| Formula | Symmetry | Theory | Remark | Volume [Å³ per atom] | measured |
|---|---|---|---|---|---|
| VReSi4 | C2/m | GGA-PBEsol | - | 12.6 | - |
| VCoSi | Pnma, orthorhombic | MACE-MPA-0 (machine-learned potential) | - | 12.1 | volume 12.23 Å³/atom (293 K, diffraction) |
| Ga₃Al₂AsSb₄ | Cm, monoclinic | r2SCAN meta-GGA | - | 27.8 | - |
| Mg₆As₃P | R3̄m, rhombohedral | GGA-PBEsol | - | 22.9 | - |
| La₃YO₄I₄ | I4mm, tetragonal | SevenNet-l3i5+D3(BJ) (machine-learned potential) | - | 25.6 | - |
| GeSc₂SeTe₂S | Imm2, orthorhombic | PET-OMAD-S (machine-learned potential) | - | 24.9 | - |
| HfZrTiN3 | Imm2 | GGA-PBE | - | 11.2 | - |
| In4AlB3Sb4As4 | Imm2 | PET-OMat-S (machine-learned potential) | - | 25.1 | - |
| BiSbGa₂Te₆ | Pm, monoclinic | SevenNet-0+D3(BJ) (machine-learned potential) | - | 31.2 | - |
| L10 PdAu | - | WC | - | 15.9 | - |
| cubic CsHgCl3 | Pm-3m | RPBE | - | 31.9 | volume 32.20 Å³/atom (diffraction) |
| rock-salt PbSe | Fm-3m | PET-MAD-S 1.6 (machine-learned potential) | - | 29.6 | volume 28.67 Å³/atom (298 K, diffraction) |
| Ni2AuSn | Cmcm | GGA-PBEsol | - | 14.2 | - |
| Fe6PbBi | P-6m2 | PET-OMat-S (machine-learned potential) | - | 15.5 | - |
| MoCo₂B₄ | Immm, orthorhombic | GGA-PBEsol | - | 8.0 | volume 8.34 Å³/atom (diffraction) |
| Ni₃Te₂ | P2₁/m, monoclinic | SevenNet-l3i5 (machine-learned potential) | - | 17.5 | volume 17.41 Å³/atom (diffraction) |
| wurtzite BP | - | SevenNet-l3i5 (machine-learned potential) | - | 11.8 | BP (F-43m): volume 11.77 Å³/atom (diffraction) |
| ZrTiO4 | P2/c | SevenNet-0 (machine-learned potential) | - | 13.3 | - |
| SnGeF₄ | C222₁, orthorhombic | PET-MAD-S 1.6 (machine-learned potential) | - | 17.3 | - |
| Sc₃MgC | Pm3̄m, cubic | GGA-PBEsol | - | 19.1 | - |
| Pt₂GeSi | P2₁/m, monoclinic | SevenNet-l3i5 (machine-learned potential) | - | 16.3 | - |
| ScAlO₃ | R3m, rhombohedral | GGA-PBEsol | - | 10.4 | ScAlO3 (Pnma): volume 9.30 Å³/atom (293 K, diffraction) |
| In₁₂P₆BiSb₄As | Cm, monoclinic | GGA-PBEsol | - | 29.5 | - |
| HfTi₂N₃ | Immm, orthorhombic | PET-OMAD-S (machine-learned potential) | - | 10.1 | - |
| Be₂ZnCdO₄ | Pm, monoclinic | GGA-PBEsol | - | 9.8 | - |
| Zr₆FeTe₂ | P6̄2m, hexagonal | LAK | - | 22.0 | - |
| Rb₄HCl₃ | P4/mmm, tetragonal | PET-MAD-S 1.6 (machine-learned potential) | - | 34.8 | - |
| D022 TiAl₃ | - | EAM (force field) | doubtful: it relaxed to a cell whose proportions differ from the given one's by over 8% | 16.7 | - |
| L10 FePd | - | MEAM (force field) | - | 13.6 | - |
| Ga₂AsBi | R3m, rhombohedral | MACE-MPA-0 (machine-learned potential) | - | 28.5 | - |
| PdAuSn₈ | C222, orthorhombic | PET-OMat-S (machine-learned potential) | - | 25.7 | - |
| CuInF4 | C2/m | PBE+U+D3(BJ) | doubtful | 14.3 | - |